r²SCAN gives tetragonal perovskite O3SnSr (external pressure of 1.5 GPa) a volume of 13.2 Å³ per atom. When O3SnSr (Pnma) at ambient pressure is measured, the volume is 13.13 Å³/atom (diffraction).
SevenNet-0 (machine-learned potential) predicts that monoclinic GeMn2Si (P21) has a volume of 12.4 Å³ per atom.
HSE06 gives Zr3TiNb2Ge4 (Amm2) a volume of 17.8 Å³ per atom.
MACE-MPA-0 (machine-learned potential) predicts that rhombohedral Cs3K3Sb2 (R-3m) has a volume of 58.1 Å³ per atom.
r²SCAN gives A15 SnV3 (Pm-3n) a volume of 15.0 Å³ per atom. In the lab, it shows a volume of 15.23 Å³/atom (diffraction).
HSE06+D3 gives triclinic C30H20 (P-1) (external pressure of 2 GPa) a volume of 8.7 Å³ per atom.
r²SCAN gives triclinic Ag4CdHgS4Se4Sn2 (P1) a volume of 26.2 Å³ per atom.
MACE-MPA-0 (machine-learned potential) gives orthorhombic Cu4GeHg2Se8Sn (Amm2) a volume of 24.8 Å³ per atom.
GFN1-xTB (tight binding) predicts that NiAs-type BeTe (external pressure of 10 GPa) has a volume of 16.3 Å³ per atom.
r²SCAN gives orthorhombic MnNiO8Sb2 (Cmmm) a volume of 10.7 Å³ per atom.
r²SCAN predicts that rhombohedral Ba2Lu4O9Sr (R32) (external pressure of 5 GPa) has a volume of 15.4 Å³ per atom.
PBEsol gives orthorhombic P2SiZn (Pna21) a volume of 18.7 Å³ per atom.
r²SCAN gives Sb2O5 (Pbam) a volume of 12.2 Å³ per atom. In the lab, Sb2O5 (C2/c) shows a volume of 11.37 Å³/atom (diffraction).
PBEsol gives orthorhombic NbO7Y3 (Cmcm) a volume of 12.8 Å³ per atom.
r²SCAN gives orthorhombic Se3SiYb4 (Cmmm) a volume of 24.8 Å³ per atom.
PBEsol gives beta-Li3O4Ta (+1% uniaxial deformation along [001]) a volume of 9.3 Å³ per atom. Measurements on unstrained Li3O4Ta (C2/c) find a volume of 9.39 Å³/atom (diffraction).